monoclinic ThSnF6 [P2_1, No. 4]
functional: r²SCAN+rVV10
volume: 14.0 Å³ per atom

rhombohedral LiB (lithium monoboride) [R-3m, No. 166]
functional: r²SCAN+rVV10
volume: 11.3 Å³ per atom

trigonal LaZrOs4 [P-3m1, No. 164]
functional: PBE
volume: 18.1 Å³ per atom

Nb5CuSn3 [P63/mcm]
functional: r2SCAN
volume: 18.3 Å³ per atom

trigonal CuScSe2 [P3m1, No. 156]
functional: r2SCAN
volume: 20.9 Å³ per atom

trigonal Na2SnCl6 (disodium hexachlorostannate) [P-31m, No. 162]
functional: r²SCAN+rVV10
volume: 24.5 Å³ per atom

trigonal Ba3Mg6Bi5Sb [P31m, No. 157]
functional: HSE06
volume: 33.9 Å³ per atom

monoclinic Li4Re4O7SeF16 [Pm, No. 6]
functional: r²SCAN+rVV10
volume: 12.8 Å³ per atom

orthorhombic YHO (yttrium hydride oxide) [Pnma, No. 62]
functional: r²SCAN+D4
volume: 12.4 Å³ per atom

orthorhombic GaTeCl [Pnnm, No. 58]
functional: r²SCAN+rVV10
volume: 28.7 Å³ per atom
expt.: volume = 28.80 Å³/atom (diffraction)

tetragonal CsAu2Sn2 [I4/mmm, No. 139]
functional: r2SCAN
volume: 31.6 Å³ per atom

Zr2ReRh [Fm-3m]
functional: r²SCAN+rVV10
volume: 17.5 Å³ per atom

rhombohedral ThZnAsN [R-3m, No. 166]
functional: HSE06+D3
volume: 18.7 Å³ per atom

Cs3C8 [P-6m2]
functional: r²SCAN+rVV10
volume: 30.0 Å³ per atom

L12 Pt3Ga [Pm-3m, No. 221]
functional: r2SCAN
volume: 14.9 Å³ per atom
expt.: Pt3Ga (P4/mbm): volume = 14.76 Å³/atom (diffraction)

LuNiSi [Pnma]
functional: r2SCAN
volume: 15.9 Å³ per atom

SrLaAl4 [P6/mmm]
functional: r2SCAN
volume: 27.0 Å³ per atom

cubic ThB6 (thorium hexaboride) [Pm-3m, No. 221]
functional: r2SCAN
volume: 9.9 Å³ per atom
expt.: volume = 9.80 Å³/atom (diffraction)

orthorhombic ScCuSi [Pnma, No. 62]
functional: r2SCAN
volume: 15.5 Å³ per atom

tetragonal Cs2PdH4 [P4_2/mnm, No. 136]
functional: r²SCAN+rVV10
volume: 23.6 Å³ per atom

tetragonal SrSiAs2 [I-42d, No. 122]
functional: r2SCAN
volume: 25.5 Å³ per atom

monoclinic Li3Ba4SiP2 [Pm, No. 6]
functional: r2SCAN
volume: 32.1 Å³ per atom

rhombohedral TlLaOF2 [R-3m, No. 166]
functional: vdW-DF-cx
volume: 19.0 Å³ per atom

cubic Na3Pd8Pb5 [Pm-3m, No. 221]
functional: r²SCAN+rVV10
volume: 18.5 Å³ per atom